Computed values

* rock-salt SrTe (space group Fm-3m), on the r2SCAN+rVV10 structure: G0W0@r²SCAN theoretical smallest direct gap 4.08 eV; vs expt.: smallest direct gap 3.6 eV (optical spectroscopy)
* orthorhombic calcium zirconate (space group Pnma, no. 62): r²SCAN+D3 lattice constant a 5.755 Å, lattice constant b 7.986 Å, length of lattice vector c 5.560 Å; vs expt.: a = 5.761, b = 8.021, c = 5.594 Å (on the paper's own axes)
* potassium lead chloride (space group P21/c, no. 14): AM05 (remark: it relaxed far from the starting structure) theoretical smallest direct gap 3.78 eV; vs expt.: band gap 4.79 eV (monoclinic)
* CrOCl (space group Pmmn): r²SCAN0 shear modulus (isotropic average) 27.4 GPa, aggregate Young's modulus 66.4 GPa, effective isotropic Poisson ratio 0.209, C11 198 GPa, C12 32.7 GPa, C13 5.8 GPa
* CaZnOS (space group P63mc), on the r2SCAN structure: CAM-B3LYP theoretical energy gap 6.89 eV; vs expt.: band gap 3.7 eV (experimental value quoted from Sambrook et al. 2007)
* antifluorite magnesium stannide: r²SCAN energy of cohesion 2.47 eV atom⁻¹
* YbPO4 (space group I41/amd): LAK lattice constant a 6.862 Å, length of lattice vector c 6.009 Å; vs expt.: a = 6.824, c = 5.98 Å (zircon)
* half-Heusler CoZrSb (space group F-43m, no. 216): PBE+U theoretical smallest direct gap 1.78 eV
* InSmBa2Te5 (space group Cmc21, no. 36): revPBE formation energy per atom -1.33 eV atom⁻¹
* cubic trivanadium silicide: RPBE volume 13.3 A^3/atom; vs expt.: volume 13.30 Å³/atom (diffraction)
* diamond cubic Si (space group Fd-3m): r²SCAN-L theoretical smallest direct gap 2.69 eV; vs expt.: smallest direct gap 3.4 eV (diamond, approximate)
* NiGd (space group Cmcm, no. 63): B3LYP formation energy per atom -0.49 eV atom⁻¹; vs expt.: formation enthalpy -60 kJ/mol (by direct synthesis calorimetry)
* β-Ti3Au (space group Pm-3n): PBE+D3 total magnetic moment per atom 0.00 Bohr magnetons per atom
* BaFe12O19 (space group P63/mmc): r²SCAN energy of cohesion 5.28 eV atom⁻¹
* γ-CuTi-type AgZr: r²SCAN lattice constant a 3.480 Å, length of lattice vector c 6.607 Å; vs expt.: a = 3.471, c = 6.603 Å (B11)
* InBr (space group Cmcm): RPBE (remark: it relaxed far from the starting structure) formation energy per atom -0.72 eV atom⁻¹; vs expt.: formation enthalpy -173.8 kJ/mol (298 K)
* InBiBa2Se5 (space group Cmc21, no. 36): revPBE volume 32.6 A^3/atom; vs expt.: volume 30.29 Å³/atom (293 K, diffraction)
* monoclinic GeP (space group C2/m), on the r2SCAN+rVV10 structure: DD-r²SCANH with spin-orbit coupling theoretical smallest direct gap 1.37 eV; vs expt.: band gap 0.9 eV
* α-Ti (space group P63/mmc): PBE shear modulus (isotropic average) 47.6 GPa, aggregate Young's modulus 125 GPa, effective isotropic Poisson ratio 0.314, C11 177 GPa, C12 81.3 GPa, C13 76.0 GPa; vs expt.: shear modulus 43.99 GPa (polycrystal, 293 K, resonant ultrasound spectroscopy), Young's modulus 107 GPa (in tension), Poisson's ratio 0.32 (298 K), C11 162.4 GPa (single crystal), C12 90 GPa (experimental value quoted from Landolt-Börnstein), C13 69 GPa (hcp)
* Cr7C3 (space group Pnma): optB86b-vdW site-resolved spin magnetic moment of Cr 0.00 μB
* C15 HfCo2 (space group Fd-3m): vdW-DF-cx site-resolved spin magnetic moment of Hf 0.05 μB, site-resolved spin magnetic moment of Co 0.34 μB
* perovskite KCoF3 (space group Pm-3m): r²SCAN0 (remark: without LO-TO splitting) highest-frequency Γ mode without LO–TO splitting 454 1/cm; vs expt.: highest zone-centre phonon 422.9 cm⁻¹ (infrared reflectivity fit)
* α-InCl (space group P213), on the r2SCAN+rVV10 structure: G0W0@r²SCAN theoretical energy gap 3.25 eV
* α-titanium aluminum carbide 312: r²SCAN+D3 C33 331 GPa, C44 136 GPa, C66 154 GPa